First-principles data

1. diamond-cubic germanium: PBE0 calculated bandgap energy 0.76 eV
2. cadmoselite (cadmium(II) selenide): PET-OMAD-S (machine-learned potential) bulk modulus K 51 GPa; vs experiment: bulk modulus = 53.2 GPa (ultrasonics)
3. cubic Ni6Ho6P17 (I-43m, #217): DFT (PBE) cell parameter a 9.906 Å
4. Hf2WTiO8 (Cmm2): PET-OMat-S (machine-learned potential) lowest optical-branch frequency at the BZ center (negative for an imaginary mode) -342.9 1/cm
5. hexagonal InAg2 (P63/mmc, #194): DFT (PBE) ΔE_f -0.01 eV per atom
6. hexagonal Ag3Zn3AsP2 (P-6, #174): PET-OMAD-S (machine-learned potential) volume per atom 16.7 Å3/atom
7. HGaO2 (Pnnm): DFT (LDA) volume per atom 7.6 Å3/atom; vs experiment: HGaO2 (Pnma): volume = 8.21 Å³/atom (303 K, diffraction)
8. monoclinic GeSiN2O (Cm, #8), (001) biaxial strain, ε_∥ = -3.6%, ε_⊥ = 0: DFT (PBEsol) strain energy 31.49 meV atom⁻¹, average of the two in-plane principal stresses (tension taken as positive) -11.31 GPa
9. stannite CoCu2SiS4, at 2.5 GPa: TPSS net magnetization 0.00 Bohr magnetons per atom
10. orthorhombic W2NbTaC2N2 (Pmm2, #25), +3% isotropic strain within the (001) plane: DFT (PBEsol) volume per atom 11.0 Å3/atom
11. Al2PAs (R3m): SevenNet-l3i5+D3(BJ) (machine-learned potential) elastic stiffness c44 30.49 GPa
12. rhombohedral HfVCN (R3m, #160): DFT (PBE) DOS near E_F (about ±0.2 eV) 0.440 states/eV per atom, Fermi-surface average of v_F 4.098 10⁵ m/s
13. orthorhombic NbTaY2O8 (C222, #21), at 6 GPa: HSE06@PBE calculated bandgap energy 4.09 eV
14. chalcopyrite CuBS2, +1.2% isotropic strain within the (001) plane: DFT (PBEsol) (remark: without LO-TO splitting) highest-frequency Γ mode without LO–TO splitting 653 1/cm
15. vacancy-ordered double perovskite cesium chlorostannate, +0.75% isotropic strain within the (001) plane: PET-MAD-S 1.6 (machine-learned potential) strain energy 0.133 meV atom⁻¹, average of the two in-plane principal stresses (tension taken as positive) 0.107 GPa
16. Sn3Si4C5Ge2 (Cm), -2.4% biaxial strain in the (001) plane: DFT (PBEsol) cell parameter a 12.94 Å, lattice parameter b 3.093 Å, cell parameter along the c axis 10.20 Å, D_calc 5.485 g/cm^3, average nearest-neighbor distance 2.026 Å, minimum first-shell distance around C 1.833 Å
17. hexagonal Ag2Li (P-62m, #189), -1.2% uniaxial strain parallel to [1-100]: MACE-MPA-0 (machine-learned potential) strain energy 0.459 meV atom⁻¹, uniaxial normal stress (compression negative) -0.720 GPa
18. AlBP2 (P-6m2): PET-OMat-S+D3(BJ) (machine-learned potential) bulk modulus K 48 GPa
19. orthorhombic SnCsClI2 (Pmmm, #47), -1.5% uniaxial strain parallel to [010]: revPBE hole effective mass (harmonic mean over directions) 0.431 m0, strain energy 1.389 meV atom⁻¹, uniaxial normal stress (compression negative) -0.622 GPa
20. Co4B3 (C2/c): DFT (PBEsol) cell parameter a 6.241 Å, lattice parameter b 4.845 Å, cell parameter along the c axis 7.565 Å, D_calc 7.925 g/cm^3, average nearest-neighbor distance 1.946 Å, lattice parameter β (conventional cell) 100.8 degrees
21. trigonal Ga2AlIn3N6 (P31m, #157), -3% uniaxial strain parallel to [0001]: DFT (PBE) calculated minimum vertical band gap 0.868 eV
22. cubic trimagnesium diarsenide (Pn-3m, #224), (001) biaxial strain, ε_∥ = +2.4%, ε_⊥ = 0: PBE0 calculated minimum vertical band gap 1.933 eV; vs experiment: unstrained Mg3As2 (cubic, Ia-3): band gap = 2.6 eV
23. tetragonal Al2CuNi (P4/mmm, #123): DFT (LDA) volume per atom 11.8 Å3/atom
24. orthorhombic ZnPtIn (Imma, #74), +1.2% uniaxial strain parallel to [001]: DFT (PBEsol) DOS near E_F (about ±0.2 eV) 0.323 states/eV per atom, strain energy 0.556 meV atom⁻¹, uniaxial normal stress (compression negative) 0.915 GPa